Simulation summary

ordered In0.5Ga0.5As0.5Sb0.5 (space group P3m1) by PBE+D3 -> cell volume per atom 29.0 Å^3/atom
Ag2CoO2 (space group R-3m) by RPBE -> largest single-site spin moment (m_max) 0.193 Bohr magnetons
ordered W0.5Mo0.5 (space group Cmmm) by PET-OMat-S (machine-learned potential) -> total energy with respect to the P21/m structure 0.91 meV/atom
MoSe4Zr (space group P-6m2), +2% (0001) biaxial strain by rev-vdW-DF2 -> cell volume per atom 23.4 Å^3/atom
ZrS2, sheet, -1.5% biaxial strain in its plane by GFN1-xTB (tight binding) (remark: without LO-TO splitting) -> highest-frequency Γ mode without LO–TO splitting 344 cm-1
F5FeNi (space group C2/c) by PBE+U -> a 8.569 angstrom, lattice parameter b 6.285 angstrom, cell parameter along the c axis 7.514 angstrom, cell angle beta (conventional cell) 116.5 deg
scandium orthoaluminate (space group C2/m), under uniaxial strain of -3% in the [010] direction, other dimensions fixed by PBE -> calculated min. direct gap 3.930 eV
Bi2BrNdO4 (space group P4/mmm) by MACE-MPA-0 (machine-learned potential) -> enthalpy of formation -2.12 eV atom⁻¹
sodium ferrate(VI) (space group Cmcm), non-spin-polarized by PBE -> energy relative to the ferromagnetically initialized state 469.9 meV per Fe atom
KLaO6Sn2 (space group P4/mmm), uniaxial [001] strain of -1% by CHGNet 0.3.0+D3(BJ) (machine-learned potential) -> cell volume per atom 13.6 Å^3/atom
AlGaNP (space group Pm) by PBE -> lowest q = 0 optical phonon frequency ν_opt (minus sign if imaginary) 59.07 cm-1
CMoNNb (space group P3m1) by MACE-MPA-0 (machine-learned potential) -> lowest q = 0 optical phonon frequency ν_opt (minus sign if imaginary) 94.22 cm-1
SrSc2TiO6 (space group R32) by rigid-ion Morse (force field) -> cell volume per atom 12.8 Å^3/atom
BaYMn2O5 (space group P4/mmm), spins alternating (001) planes by LDA -> net magnetization 0.00 μB/atom; vs measured: BaYMn2O5 (P4/nmm): saturation moment per atom = 0.1056 μB (powder, magnetization)
wurtzite aluminium nitride (space group P63mc) by HSE06 -> calculated bandgap 5.55 eV; vs measured: band gap = 6.0 eV (wurtzite, 300 K)
Cu2NiSn (space group Pmmn), +1.5% (001) biaxial strain by PET-MAD-S 1.6 (machine-learned potential) -> ΔE vs. the undeformed cell 3.582 meV/atom, half-trace of the in-plane stress tensor (compression negative) 2.805 GPa